Mg2Ge3ZnO6 (Pm) was studied in r2SCAN+rVV10, where its ΔHf equals -1.7 eV atom⁻¹.
Nb2O5 (P-1) (at 8 GPa) was studied in rev-vdW-DF2, where its electron effective mass m* equals 1.42 m_e. In experiments on Nb2O5 (α), the electron mass is 4 m_e (oxygen-deficient, n-type, Seebeck effect).
Mg2SnTe3 (No. 164) was studied in LDA, where its DOS near EF (about ±0.2 eV) equals 0.052 states/eV per atom.
Mg3SnSi2O8 (No. 12) (+2% biaxial strain in the (100) plane) was studied in evGW0@PBEsol, where its calculated minimum direct energy gap equals 4.426 eV.
Within PET-OMAD-S (machine-learned potential), SrCuGe3 (No. 107) is found to have a V/N of 20 Å3/atom.
Within SevenNet-l3i5 (machine-learned potential), WCrPt2 (Cmmm) (remark: not the ground state) is found to have a G_VRH of 108.7 GPa, an E_VRH of 289.1 GPa, a Poisson's ratio νH in the Hill approximation of 0.330, an aggregate compressional wave velocity VP of 4.936 km/s, a transverse elastic wave velocity in the polycrystal of 2.485 km/s and a Debye temperature from elastic constants of 338.2 K.
Within r2SCAN0, UPtCu4 (No. 216) is found to have a V/N of 14 Å3/atom.
KAu2P (No. 122) (+1.5% biaxial strain in the (001) plane) was studied in vdW-DF-C09, where its electron effective mass m* equals 0.19 m_e.
In4NAsP2 (P3m1) was studied in BEEF-vdW, where its calculated band gap equals 0.0 eV.
Within MACE-MPA-0 (machine-learned potential), WP (No. 109) is found to have an energy relative to the Pnma phase of 37.05 meV atom⁻¹.
CdTe (No. 136) (+1.12% shear strain between [001] and [110]) was studied in r2SCAN, where its orientationally averaged effective hole mass (harmonic average) equals 0.298 m_e, its E_strained − E_unstrained equals 0.146 meV atom⁻¹ and its shear stress equals 0.116 GPa. In the lab, unstrained CdTe (F-43m) shows a hole mass of 0.72 mₑ (of the heavy hole).
Within HSE06, NiAgSn6 (R-3) is found to have a ΔHf of 0.1 eV atom⁻¹.
CsInSe3 (No. 9) was studied in N12-SX, where its calculated band gap equals 2.7 eV.
Within r2SCAN, BaMnOsO6 (No. 149) (-3% biaxial strain in the (0001) plane) is found to have a net spin moment of 0.6 μ_B/atom.
Within HSE06@PBE, Tl3AsSe3 (No. 160) (+1.5% uniaxial strain along [1-100]) is found to have a calculated minimum direct energy gap of 1.041 eV. In experiments on unstrained Tl3AsSe3 (R3m), the band gap is 1.3 eV.
VAs (No. 109) was studied in PBEsol+DMFT, where its largest screened d-shell local moment in the paramagnetic phase equals 0.164 μB, its largest instantaneous d-shell magnetic moment equals 1.899 μB and its quasi-particle mass in units of the bare band mass equals 1.268.